Simulation summary

With HSE06, we obtain for Ga at the Zn position (site 3 of 4) in MgZn2O3 (space group Amm2, no. 38) (1 out of 8) a calculated largest eigenvalue gap in the neighborhood of the Fermi level of 2.314 eV and a calculated electronic gap between occupied and empty levels of 0.000 eV. Experimentally, MgZn2O3 (alloy, P63mc) has a band gap of 3.99 eV (film, optical transmission).
Calculations on the (10-10) surface of IrCo5 (space group P-62m) (3.8 Å film) with HSE06 yield a density of electronic states g(E) within roughly 0.2 eV on either side of the Fermi level of 0.217 states/eV per atom and a DOS spin polarization near EF of -10.63 %.
Calculations on a neutral Ar interstitial in KMgBi (space group P4/nmm) (24-atom cell, from the pure elements) with PBEsol yield a formation enthalpy of 1.09 eV.
Calculations on K at the Ba position (site 1 of 3) in Ba5Sb4 (space group P2_1/c, no. 14) (1 out of 20) with r²SCAN (remark: doubtful: it includes the strain energy of another functional's geometry) yield a substitution energy of 1.41 eV.
With r²SCAN+rVV10, we obtain for a neutral Sc-site vacancy in Sc3MnAl3Si2 (space group P31m, no. 157) (27 atoms per supercell, pure elements as reference) (remark: not the ground state) a formation enthalpy of 3.07 eV.
With HSE06, we obtain for the (010) surface of Cd3Zn2S3Te2 (space group Cm) (4.2 Å film) a mean NN distance of 2.413 angstrom, a slab thickness between the outermost nuclei of 3.207 angstrom and a closest atom–atom distance of 2.252 angstrom.
Calculations on the (11-20) surface of LuTeH (space group P-6m2) (9.6 Å film) with HISS (remark: doubtful: it includes the strain energy of another functional's geometry) yield a surface energy per unit area of 0.78 J m⁻².
Calculations on the (010) surface of Pb3CdSeTe3 (space group Amm2) (13.2 Å film) with PBEsol yield an ionization potential of 4.63 eV.
With r²SCAN+rVV10, we obtain for Y substituting for La (15-fold site) in La2Zn5Sn (space group P21/m) (1 in 8) a substitution energy of -0.01 eV.
With PBEsol, we obtain for W at the vanadium position in AlB2-type VB2 (space group P6/mmm, no. 191) (12.5% W-doped) a density of electronic states g(E) within roughly 0.4 eV on either side of the Fermi level of 0.391 states/eV per atom.
Calculations on a neutral Ti-site vacancy in TiCoAl (space group Cmcm, no. 63) (36-atom simulation cell) with PBEsol yield a density of electronic states g(E) within roughly 0.4 eV on either side of the Fermi level of 0.842 states/eV per atom.
With r²SCAN, we obtain for the (001) face of Nb2Mo (space group I4/mmm, no. 139) (14.6 Å thick layer) a surface energy per unit area of 2.65 J m⁻².
Calculations on Mo at the Sr position in tetragonal SrTiO3 (1 out of 8) with PBEsol+DMFT yield a largest long-lived d-shell local moment in the paramagnetic state of 2.756 Bohr magnetons and a max. d-shell μ_inst of 2.925 Bohr magnetons.
With OFR2, we obtain for HfZrC (space group P3m1) a density of electronic states g(E) within roughly 0.4 eV on either side of the Fermi level of 0.741 states/eV per atom.
With r²SCAN, we obtain for CaV2O6 (space group C2/c) a ΔHf of -2.81 eV atom⁻¹. In experiments on CaV2O6 (C2/m), the formation enthalpy is -2329.3 kJ/mol (single crystal, 298 K).
With HSE06, we obtain for Ge substituting for Ga in Na3GaF6 (space group R-3) (1 in 4) a calculated largest eigenvalue gap in the neighborhood of the Fermi level of 4.815 eV, a calculated electronic gap between occupied and empty levels of 1.968 eV, a M_tot per cell of 1 Bohr magnetons and a highest spin magnetic moment among all atomic sites of 0.406 Bohr magnetons.
With HSE12s, we obtain for the (100) face of Zr6PtPd (space group I4/mmm, no. 139) (9.3 Å thick layer) a calculated bandgap of 0.00 eV.
With PBEsol, we obtain for the (100) face of Sn2HgBi2 (space group P-1, no. 2) (13.2 Å thick layer) a mean NN distance of 3.035 angstrom, a slab thickness between the outermost nuclei of 12.37 angstrom and a closest atom–atom distance of 2.991 angstrom.
Calculations on P at the As position (3-fold site) in Tb2NiAs2 (space group P6_3/mmc, no. 194) (1 out of 12) with PBEsol yield a substitution energy of -0.49 eV.
Calculations on the (100) face of Ir3Ni (space group I4/mmm, no. 139) (3.7 Å thick layer) with r²SCAN yield a mean NN distance of 2.507 angstrom, a slab thickness between the outermost nuclei of 1.807 angstrom and a closest atom–atom distance of 2.507 angstrom.
With PBEsol, we obtain for BaSrO2 (space group P4/mmm, no. 123) a V/N of 18.9 A^3/atom.
Calculations on Sc at the vanadium position in B2 VRu (space group Pm-3m, no. 221) (1 out of 16) with r²SCAN yield a substitution energy of -0.87 eV.
Calculations on LaAgF4 (space group P4/mmm, no. 123) with PBEsol yield an isotropic shear modulus μ (Hill approximation) of 21.28 GPa, a VRH-averaged elastic modulus E of 58.22 GPa, a C11 of 138.9 GPa, a C12 of 64.20 GPa and a C13 of 46.23 GPa.
Calculations on SnSi15 (space group Pmm2) with evGW0@PBEsol yield a calculated largest eigenvalue gap in the neighborhood of the Fermi level of 0.583 eV and a calculated electronic gap between occupied and empty levels of 0.583 eV.
Calculations on the (110) surface of Mg2ZrRh (space group P4mm) (4.6 Å film) with HSE06 (remark: doubtful: it includes the strain energy of another functional's geometry) yield a surface energy per unit area of 1.18 J m⁻².
Calculations on the (110) face of Si2C (space group I4_1/amd, no. 141) (5.7 Å thick layer) with PBEsol yield a density of electronic states g(E) within roughly 0.2 eV on either side of the Fermi level of 0.411 states/eV per atom.
Calculations on the (010) face of NaLiTe (space group Pnma, no. 62) (9.1 Å thick layer) with r²SCAN yield an ionization potential of 4.78 eV.
With r²SCAN+SOC, we obtain for the (100) face of PtCu3 (space group I4/mmm, no. 139) (3.7 Å thick layer) a surface energy per unit area of 1.86 J m⁻².
With r²SCAN, we obtain for S at the Te position (3-fold site) in Sb4Te3 (space group R-3m, no. 166) (16.7% S-doped) a lattice parameter a of 4.270 angstrom, a c-axis lattice parameter of 42.84 angstrom, a mean distance between the dopant and its 3 nearest neighbours of 2.754 angstrom and an atomic volume change ΔΩ/Ω0 of -3.364 %.
Calculations on the (110) face of CsCl-type VTc (4.2 Å thick layer) with r²SCAN+SOC yield a density of electronic states g(E) within roughly 0.2 eV on either side of the Fermi level of 1.001 states/eV per atom.
Calculations on MgBrAt (space group C2/m, no. 12) with r²SCAN+D4+SOC yield a harmonic average of the effective mass of holes over crystal directions of 0.553 mₑ.
With r²SCAN+D3(BJ), we obtain for Re at the Mo position (site 4 of 4) in Mo4S7Te (space group P3m1, no. 156) (1 out of 12) a lattice parameter a of 3.201 angstrom, a c-axis lattice parameter of 25.16 angstrom, a mean distance between the dopant and its 6 nearest neighbours of 2.534 angstrom and an atomic volume change ΔΩ/Ω0 of -0.500 %.